Q: What does r2SCAN+rVV10 give for trigonal Ac2Br3ClF2 (space group P3m1)?
A: The formation energy is -3.21 eV per atom.

Task: estimate the r2SCAN+rVV10 result for orthorhombic AgKO (space group Cmme).
Answer: formation energy -0.83 eV per atom

Q: What does r2SCAN+rVV10 give for trigonal AgLi5Br6 (space group P3m1)?
A: The formation energy is -1.49 eV per atom.

Q: What does r2SCAN+rVV10 give for double perovskite FeNaCs2Cl6?
A: The formation energy is -1.92 eV per atom.

Q: What does DFT-r2SCAN give for triclinic LuLa5F18 (space group P1)?
A: The formation energy is -4.47 eV per atom.

Q: What does DFT-r2SCAN give for orthorhombic CuGe2P3 (space group Imm2)?
A: The formation energy is -0.13 eV per atom.

Q: What does DFT-r2SCAN give for tetragonal Th2SrN2F4 (space group P4/nmm)?
A: The formation energy is -3.50 eV per atom.

Q: What does r2SCAN+rVV10 give for hexagonal IrY3I3 (space group P63/mcm)?
A: The formation energy is -1.08 eV per atom.

Task: estimate the DFT-r2SCAN result for triclinic NbLi5Si2O9 (space group P1).
Answer: formation energy -2.64 eV per atom

Task: estimate the DFT-r2SCAN result for SnF2 (space group Fm-3m).
Answer: formation energy -2.26 eV per atom
As measured, SnF2 (monoclinic, C2/c) has a formation enthalpy of -649 kJ/mol.

Task: estimate the r2SCAN+rVV10 result for Cs3NiGe4 (space group Pmmn).
Answer: formation energy -0.20 eV per atom

Task: estimate the r2SCAN+rVV10 result for CsRbPdC2 (space group Pmn21).
Answer: formation energy -0.02 eV per atom

Q: What does DFT-r2SCAN give for rhombohedral Tl6TeO12 (space group R-3)?
A: The formation energy is -0.89 eV per atom.

Task: estimate the DFT-r2SCAN result for LaB2N3 (space group P-62m).
Answer: formation energy -1.49 eV per atom

Q: What does r2SCAN+rVV10 give for KNbCl6 (space group R3)?
A: The formation energy is -1.78 eV per atom.

Task: estimate the r2SCAN+rVV10 result for cubic GaScCs2Cl6 (space group Fm-3m).
Answer: formation energy -2.17 eV per atom

Q: What does DFT-r2SCAN give for rhombohedral InZr4C3 (space group R-3m)?
A: The formation energy is -0.93 eV per atom.

Q: What does DFT-PBEsol give for CaMgIn (space group P-62m)?
A: The formation energy is -0.37 eV per atom.

Task: estimate the DFT-r2SCAN result for monoclinic Mo2Gd2C2N (space group C2/m).
Answer: formation energy -0.67 eV per atom

Task: estimate the DFT-PBE result for cubic Ir4Sr3Sb4 (space group I-43m).
Answer: formation energy -0.46 eV per atom

Task: estimate the DFT-r2SCAN result for monoclinic HfCu2Sr2S5 (space group C2/m).
Answer: formation energy -1.63 eV per atom

Q: What does r2SCAN+rVV10 give for shandite-type Pb2Ni3Se2?
A: The formation energy is -0.28 eV per atom.

Q: What does DFT-r2SCAN give for monoclinic SnLa2CaO6 (space group P21/c)?
A: The formation energy is -3.12 eV per atom.

Q: What does DFT-r2SCAN give for Tl2CdZrS4 (space group C2/c)?
A: The formation energy is -1.05 eV per atom.

Task: estimate the DFT-r2SCAN result for Na3AlTa2O8 (space group Pmc21).
Answer: formation energy -2.86 eV per atom

Task: estimate the DFT-r2SCAN result for triclinic Rb2Sb4O7 (space group P-1).
Answer: formation energy -1.43 eV per atom

Task: estimate the r2SCAN+rVV10 result for C54 NbSi2.
Answer: formation energy -0.54 eV per atom
Experiment gives NbSi2 (P6222) a formation enthalpy of -138 kJ/mol (298 K).

Q: What does DFT-r2SCAN give for monoclinic SmO2H (space group P21)?
A: The formation energy is -2.80 eV per atom.

Task: estimate the DFT-HSE06 result for orthorhombic HgCa2AsP (space group Cmc21).
Answer: formation energy -0.95 eV per atom

Q: What does r2SCAN+rVV10 give for trigonal Zn2Li5Si2 (space group P-3m1)?
A: The formation energy is -0.29 eV per atom.

Q: What does DFT-r2SCAN give for monoclinic Ho2O3 (space group C2/m)?
A: The formation energy is -3.92 eV per atom.
Experiment gives Ho2O3 (Ia-3) a formation enthalpy of -1881 kJ/mol (powder, 298 K, combustion calorimetry).

Q: What does DFT-PBEsol give for LaSn2 (space group Cmmm)?
A: The formation energy is -0.72 eV per atom.